Computed values

zirconium oxide (Zr2O) (space group P-3m1, No. 164) | MS2 | volume 16.0 Å³/atom
Nb3Zn2In intermetallic (space group P4/mmm, No. 123) | MACE-MPA-0 (machine-learned potential) | volume 17.3 Å³/atom
titanium oxide (TiO2) (space group Pna21, No. 33), [010] axis strained uniaxially by +2% | GFN1-xTB (tight binding) | volume 21.3 Å³/atom; vs experiment: unstrained TiO2 (P42/mnm): volume 10.39 Å³/atom (diffraction)
vanadium ruthenium silicide (VRu2Si) (space group Fm-3m, No. 225), under 7.5 GPa pressure | HSE06 (remark: not the ground state) | volume 12.4 Å³/atom
Rh4As4Se3S (space group Cm) | HSE06 | volume 17.6 Å³/atom
B3As2Sb (space group I-4m2), -2% biaxial strain in the (001) plane | r2SCAN | volume 14.7 Å³/atom
NiCu2Pt (space group P4/mmm) | PBEsol | volume 12.1 Å³/atom
MnFe2Pt intermetallic (space group I4/mmm, No. 139) | HSE06 (remark: not the ground state) | volume 14.4 Å³/atom
Hf3TiIn intermetallic (space group Imm2, No. 44), [100] axis strained uniaxially by +1% | PBEsol | volume 20.5 Å³/atom
zirconium cobalt germanide (Zr3Co4Ge4) (space group Immm, No. 71), under biaxial strain of -1.6% in the (001) plane | PET-OMat-S (machine-learned potential) | volume 14.7 Å³/atom
TiCu3 intermetallic (space group Fm-3m, No. 225) | LDA | volume 12.0 Å³/atom
Hg2Zn3S2Te3 (space group R3m, No. 160), under biaxial strain of -0.5% in the (10-10) plane | r2SCAN | volume 27.3 Å³/atom
Al2Se2Te (space group I41md) | rSCAN | volume 28.8 Å³/atom
rock-salt SnSe, [111] axis strained uniaxially by -3% | r2SCAN | volume 26.9 Å³/atom; vs experiment: unstrained SnSe (Fm-3m): volume 27.27 Å³/atom (diffraction)
Ba2CaZn3O3S3 (space group R3, No. 146), under biaxial strain of -4.5% in the (0001) plane | PBEsol | volume 18.4 Å³/atom
Mg2Cu3S4Te (space group R3m, No. 160), [0001] axis strained uniaxially by +1.5% | LDA | volume 20.3 Å³/atom
strontium nitride (SrN2) (space group C2/c, No. 15) | PET-MAD-S 1.6 (machine-learned potential) | volume 15.4 Å³/atom
BaLaBS4 (space group C2/m, No. 12) | SevenNet-0 (machine-learned potential) | volume 24.8 Å³/atom
magnesium tungsten selenide (MgWSe4) (space group P2/c, No. 13) | PET-OMat-S (machine-learned potential) | volume 24.2 Å³/atom
PtN2 (space group Pa-3), +1.5% uniaxial strain along [001] | r2SCAN | volume 9.4 Å³/atom
Ti2Si3C5 (space group Imm2) | r2SCAN | volume 11.4 Å³/atom
Mg2Sb2S4BrCl (space group Cm) | mBEEF | volume 24.1 Å³/atom
In5PAsSb3 (space group Imm2, No. 44), under 1 GPa pressure | PBEsol+D3 | volume 30.5 Å³/atom
VAu4 intermetallic (space group I4/m, No. 87) | r2SCAN (remark: not the ground state) | volume 16.9 Å³/atom